Computed values

Ba2Mn2Sb2O (P63/mmc), on the lattice of Ba2Mn2Bi2O by r²SCAN → net spin moment 1.43 μ_B/atom
ε-TiH2 (I4/mmm), -1% biaxial strain in the (110) plane by revPBE → volume per atom 7.3 Å^3/atom; vs lab value: unstrained TiH2 (I4/mmm): volume 7.25 Å³/atom (diffraction)
YbPd₂Pb₂ (#139), at 1.5 GPa by GGA-PBEsol → volume per atom 23.8 Å^3/atom
BaSr2Zr3O9 (P-3m1) by GGA-PBEsol → computed band gap 3.25 eV
covellite CuS (#194) by PBE+D3(BJ) → density of states N(E) averaged over approximately EF ± 0.4 eV 0.304 states/eV per atom
TiSiO₄ (#65) by GGA-PBE → lowest optical phonon frequency at Γ (imaginary shown as negative) 23.05 cm^-1
K₂LiBiI₆ (#225) by GGA-PBEsol → volume per atom 41.3 Å^3/atom
Ca₂RuNbO₆ (#123), at 1.5 GPa by PET-OMat-S (machine-learned potential) → volume per atom 12.5 Å^3/atom
Zn₃Sn₂Se₂Te₃ (#107), at 2 GPa by GGA-PBE → length of lattice vector a 4.150 Å, lattice constant c 29.02 Å, D_calc 6.473 g/cc, nearest-neighbor distance averaged over all atoms 2.746 Å, mean first-shell distance at the Zn site 2.815 Å
ordered Ga₀.₆Al₀.₄P₀.₄Sb₀.₆ (#160), lattice fixed to that of Ga₃Al₂As₂Sb₃ by GGA-PBE → nearest-neighbor distance averaged over all atoms 2.551 Å, average nearest-neighbor distance at the 4-coordinate P site 2.522 Å
HfZrMoN3 (P3m1) by r2SCAN+SOC → enthalpy of formation -1.34 eV/atom
SiAl₇ (#123) by GGA-PBEsol (remark: without LO-TO splitting) → highest phonon wavenumber at q = 0 (without LO–TO splitting) 337 cm^-1